DFT results

Ag2LiGe (#225) was studied in DFT (PBEsol), where its volume per atom equals 16 Å³ per atom. As measured, it has a volume of 15.82 Å³/atom (diffraction).